1. RbBiTi2O6 (R3m), compare: mixture: PBE DFT-PBE atomic volume 13.38 Å3/atom, formation energy (DFT-PBE) -2.348 eV/atom
2. lithium aluminum sulfate (P4̄, #81), compare: mixture: PBE DFT-PBE atomic volume 15.62 Å3/atom, formation energy (DFT-PBE) -1.817 eV/atom
3. NiScAsO₆ (P312, #149), compare: mixture: PBE DFT-PBE atomic volume 10.36 Å3/atom, formation energy (DFT-PBE) -1.685 eV/atom
4. KAu3Se2 (P-3m1), compare: mixture: PBE DFT-PBE atomic volume 30.46 Å3/atom, formation energy (DFT-PBE) -0.438 eV/atom
5. Nb₅Al₃B (P6₃/mcm, #193), compare: mixture: PBE DFT-PBE atomic volume 16.00 Å3/atom, formation energy (DFT-PBE) -0.414 eV/atom
6. B2O3 (Fdd2), compare: structure: PBE DFT-PBE atomic volume 13.63 Å3/atom, formation energy (DFT-PBE) -2.363 eV/atom [experiment: B2O3 (P3121): volume 9.05 Å³/atom (diffraction); B2O3 (phase not stated): formation enthalpy -2.639 eV/atom (298 K)]
7. SrCoOSe (P6₃mc, #186), compare: mixture: PBE DFT-PBE atomic volume 20.05 Å3/atom, formation energy (DFT-PBE) -1.464 eV/atom, PBE maximum on-site magnetic moment 1.95 μ_B
8. Ni₂Ta₆C₃S₆ (P3̄m1, #164), compare: mixture: PBE DFT-PBE atomic volume 15.30 Å3/atom, formation energy (DFT-PBE) -0.811 eV/atom